First-principles data

ZrSeTe in P1 was studied in r2SCAN+D3(BJ), where its theoretical bandgap energy equals 0.00 eV.
As measured, unstrained SrRuO3 (Pnma) has a volume of 12.08 Å³/atom (diffraction). tetragonal SrRuO3 in I4/mcm (-1.2% biaxial strain in the (100) plane) was studied in PBEsol (remark: doubtful), where its V/N equals 11.8 Å3/atom.
Within HSE06, Sr2CrF6 in Cmce is found to have a theoretical bandgap energy of 4.43 eV.
La2CoLiC in P4/mmm was studied in r²SCAN, where its E_form equals -0.13 eV per atom.
Within SevenNet-l3i5 (machine-learned potential), PdPt4 in C2/m (-0.5% uniaxial strain along [010]) is found to have a V/N of 15.6 Å3/atom.
Within LDA, CuAuSn in I4/mmm is found to have a V/N of 17.3 Å3/atom.
Within r2SCAN+rVV10, W2V2STe7 in P3m1 (+2% biaxial strain in the (0001) plane) is found to have a lattice constant a of 3.587 Å, a c-axis length of 27.52 Å, a theoretical density of 7.553 g/cc, an avg. NN distance rNN of 2.681 Å, a shortest Te–X distance (X in the first shell) of 2.704 Å and a longest Te–neighbour distance in the first coordination sphere of 2.754 Å.
Within r²SCAN, Ru5InAl4 in P4/mmm is found to have a D(E) averaged from about 0.2 eV below to about 0.2 eV above EF of 0.830 states/eV per atom.
Within HSEsol, Hg3Zn3Se5Te in P3m1 is found to have a theoretical Eg^dir of 0.445 eV.
Within r²SCAN, Hf4Ru3Co in Pmmm is found to have a D(E) averaged from about 0.2 eV below to about 0.2 eV above EF of 0.365 states/eV per atom, a degree of spin polarisation around EF of 48.94 % and a maximum local spin moment of 1.414 Bohr magnetons.
Experiment gives unstrained Ta2O5 (Amm2) a band gap of 4.0 eV (powder, diffuse reflectance). Ta2O5 in Pmmn (+1% uniaxial strain along [100]) was studied in EV93, where its theoretical bandgap energy equals 2.44 eV.
Mg4TiSnO8 in P-1 (-1.5% biaxial strain in the (001) plane) was studied in r²SCAN, where its E(ε) − E(0) equals 5.109 meV atom⁻¹ and its average in-plane stress (σxx + σyy)/2 (tensile > 0) equals -4.294 GPa.
HfVPt2Se8 in P2/m (no spin) was studied in r2SCAN+D3(BJ)-ATM, where its V/N equals 22.6 Å3/atom.
SiSb4Te7 in P-3m1 (-1.2% biaxial strain in the (0001) plane) was studied in r²SCAN, where its theoretical Eg^dir equals 0.251 eV.
Within MACE-MPA-0 (machine-learned potential), Ca4Ni4Pb in C2/m is found to have a V/N of 22.3 Å3/atom.
Within TPSSh, MgVI4 in C2/m (spins parallel) is found to have a theoretical bandgap energy of 2.77 eV.
Experimentally, Co4N (Pm-3m) has an ordered moment of 1.43 μB (film, for Co, 300 K, XMCD). Within AM05+SOC, antiperovskite Co4N (+2% uniaxial strain along [001]) is found to have a D(E) averaged from about 0.2 eV below to about 0.2 eV above EF of 1.365 states/eV per atom, a maximum local spin moment of 1.899 Bohr magnetons and a maximum on-site orbital magnetic moment (absolute value) of 0.148 Bohr magnetons.
Sc2FeGa4Sn2 in I4/mmm was studied in PBEsol (remark: without LO-TO splitting), where its highest Γ-point phonon frequency equals 289 cm⁻¹.
CB4Cl6O in R3m was studied in TASK (remark: doubtful), where its hole effective mass (harmonic mean over directions) equals 5.403 m_e.
Cs2WCl4I2 in I4/mmm was studied in LDA, where its D(E) averaged from about 0.2 eV below to about 0.2 eV above EF equals 1.124 states/eV per atom.
Within B3PW91, RbAg2TlSe2 in Pmma (remark: doubtful: it includes the strain energy of another functional's geometry) is found to have an energy measured from that of the P-3m1 ordering with an unlike-pair fraction of 25% of 17.24 meV atom⁻¹.
Within LDA, TiNi in R-3m (remark: doubtful: it relaxed to a cell whose proportions differ from the given one's by over 8%) is found to have a D(E) averaged from about 0.2 eV below to about 0.2 eV above EF of 1.187 states/eV per atom, an average vF of 3.028 10⁵ m/s and an energy relative to the P4/nmm phase of 215.8 meV atom⁻¹.
Within OFR2, WRu3FeSi5 in P4mm (remark: doubtful: it includes the strain energy of another functional's geometry) is found to have an E_form of -0.37 eV per atom.
Po in P3221 was studied in HSE06 (remark: without LO-TO splitting), where its highest Γ-point phonon frequency equals 106 cm⁻¹.
Sr2MgPd4Sb3 in P-4m2 was studied in PBEsol, where its D(E) averaged from about 0.2 eV below to about 0.2 eV above EF equals 0.408 states/eV per atom.
Cu2CdGeS2Te2 in P1 was studied in PBEsol, where its V/N equals 23.5 Å3/atom.
Within r²SCAN, Nb4Co3Ni in Amm2 is found to have a lowest zone-center optical phonon frequency (negative if imaginary) of -42.68 cm⁻¹.
Within PBEsol, Ir3PbB in R-3m is found to have an E_form of 0.03 eV per atom.
Within PBEsol, Ca2CoPt3 in C2/m is found to have a D(E) averaged from about 0.4 eV below to about 0.4 eV above EF of 0.785 states/eV per atom, an arithmetic mean of the Voigt and Reuss shear moduli of 66.10 GPa, an E_Hill of 170.7 GPa, a maximum local spin moment of 1.387 Bohr magnetons, a ν (Hill average) of 0.291 and an aggregate compressional wave velocity VP of 4.408 km/s.
SrPtF6 in Fm-3m (+4.5% biaxial strain in the (001) plane, other dimensions held) was studied in r²SCAN, where its E(ε) − E(0) equals 27.46 meV atom⁻¹ and its average in-plane stress (σxx + σyy)/2 (tensile > 0) equals 4.473 GPa.
Within HSE06, Cs5AuO2Te in P4/mmm is found to have a lattice constant a of 6.001 Å, a c-axis length of 9.850 Å, a theoretical density of 4.780 g/cc and an avg. NN distance rNN of 2.776 Å.
Within WC, CrRh in Pmma is found to have a D(E) averaged from about 0.2 eV below to about 0.2 eV above EF of 1.021 states/eV per atom and an average vF of 3.452 10⁵ m/s.